1. sinoite (disilicon dinitride oxide): DFT-r2SCAN energy of formation -1.83 eV per atom [measured: formation enthalpy -887.5 kJ/mol, or -1.84 eV/atom (sinoite, 298.15 K)]
2. Li4MoO5 [P-1, triclinic]: r2SCAN+U volume 8.8 Å³ per atom [measured: volume 8.91 Å³/atom (diffraction)]
3. BiMgTe [R-3m]: DFT-r2SCAN volume 35.8 Å³ per atom
4. CuMgTeSe3O10 [P1, triclinic]: r2SCAN+U+rVV10 bulk modulus 36 GPa
5. Mg2NiO3 [P4/mmm, tetragonal]: DFT-HSE06 computed least direct gap 5.05 eV, density 4.68 g/cm³, energy above competing phases 4 meV/atom
6. AgCO3 [Cmcm]: DFT-r2SCAN computed least direct gap 0.22 eV
7. Ba4La8Zn3FeO20 [P-42m, tetragonal]: r2SCAN+U computed band gap with spin-orbit coupling 2.21 eV
8. Ca3N4 [P-1]: DFT-r2SCAN largest atomic moment 0.26 μB, magnetisation 0.00 T, lead of parallel spins over the best other order -28 meV per magnetic atom